Compound  Symmetry  Case  Functional  Remark  Result  experiment
rhombohedral CrBO3  R-3c  -  DFT (PBEsol)  -  theoretical Eg 1.31 eV  -
tetragonal Na2Zn  I4/mcm  -  MACE-MPA-0 (machine-learned potential)  doubtful: it relaxed to a cell whose proportions differ from the given one's by over 8%; without LO-TO splitting  top zone-centre optical mode 171 1/cm  -
rhombohedral PdFe  R-3m  -  MACE-MPA-0 (machine-learned potential)  -  formation energy per atom 0.01 eV per atom  -
trigonal Mo2S2SeTe  P3m1  under biaxial strain of +1.2% in the (0001) plane  PET-OMat-S+D3(BJ) (machine-learned potential)  -  V/N 19.8 A^3/atom  -
Ge8S3Se5  C2/m  -  PET-OMat-S (machine-learned potential)  -  formation energy per atom -0.20 eV per atom  -
HfZrSiO6  P3m1  -  MACE-MPA-0 (machine-learned potential)  -  V/N 10.1 A^3/atom  -
rhombohedral MgZnO2  R-3m  +1% uniaxial deformation along [1-100]  DFT-LDA  -  theoretical min. direct gap 2.884 eV  MgZnO2 (alloy, P63mc): band gap 4.5 eV (film)
orthorhombic Pb2ZrHfO6  Pmm2  uniaxial ε_[001] = +1.6%, ε⊥ = 0  DFT (PBE)  -  average distance from each atom to its closest neighbor 2.147 Å; minimum distance from O to its nearest neighbors 1.979 Å; maximum first-shell O–neighbour separation r_max 2.119 Å  -
tetragonal Ta2MnB2  P4/mbm  -  DFT (PBE)  -  cell parameter a 5.838 Å; lattice constant c 3.308 Å  -
demicheleite-(Br) (BiSBr)  -  +2.25% uniaxial deformation along [010]  PBE0@PBE  -  theoretical Eg 3.11 eV  unstrained BiSBr (Pnma): optical gap 1.96 eV (optical absorption)
rhombohedral MnTi2ZrO6  R3  -  PET-OMat-S (machine-learned potential)  -  bulk modulus 172 GPa  -
EuBi2O4Br  P4/mmm  -2.4% biaxial strain in the (001) plane  DFT (PBE)  -  magnetic moment per atom 0.75 μ_B/atom  -